compound & space group & case & functional & remark & result & experimental value \\
\hline
γ-TiCu & - & - & PET-OMAD-S (machine-learned potential) & - & V/N 14 Å³/atom & volume 14.22 Å³/atom (diffraction) \\
Na3AsSe4 & P-421c & (100) facet, d_slab = 11.1 Å & DFT (PBE) & - & electron affinity χ 4.6 eV & - \\
zinc-blende SiGe & F-43m & - & HSE03 & - & calculated Eg 1.0 eV & Si0.5Ge0.5 (alloy, amorphous): optical gap 1.45 eV (film, hydrogenated a-Si,Ge:H, about 50 at.% Ge, glow discharge, Tauc plot) \\
TlCuZrN2 & P-4m2 & neutral point defect V(Cu), supercell of 40 atoms & DFT (PBEsol) & - & mean radial displacement of the defect's first coordination shell (positive outward) 0.097 angstrom; max. displacement of host atoms 0.210 angstrom & - \\
In2TeSe & P3m1 & sheet, 2 layers & r2SCAN+D3(BJ) & - & electron affinity χ 4.2 eV & - \\
InGaSeTe & P3m1 & point defect P(Te) (next to 3 In), doped with 12.5% phosphorus & DFT (LDA) & doubtful & net spin magnetic moment per cell 0.239 μ_B; largest atomic spin magnetic moment 0.012 μ_B & - \\
GeIn2Te4 & R3m & 2D form, 2 layers thick & r2SCAN+rVV10 & doubtful & E_vac − EF 5.3 eV & - \\
PdAs2 & - & (001) film, about 9 Å thick & DFT (r2SCAN) & - & N(E) within ~0.2 eV of EF 0.408 states/eV per atom & - \\
Hf3Zr2N5 & C2/m & - & DFT (r2SCAN) & - & N(E) within ~0.4 eV of EF 0.313 states/eV per atom & - \\
AuAl & Pnma & - & DFT (PBEsol) & - & calculated Eg 0.0 eV & AuAl (phase not stated): band gap 0 eV (metallic, no gap) \\
CdHg2Zn3Se6 & Cm & - & MACE-MPA-0 (machine-learned potential) & - & G_VRH 16.74 GPa; E_Hill 44.79 GPa; Poisson's ratio νH in the Hill approximation 0.338; longitudinal sound velocity vl (polycrystalline) 3.362 km/s; S-wave velocity of the polycrystalline material 1.663 km/s; Debye temperature from elastic constants 185.1 K & - \\
PbSiGe2 & R3m & neutral Pb vacancy, 28-atom cell, from the pure elements & PET-MAD-S 1.6 (machine-learned potential) & - & ΔEf 1.0 eV & - \\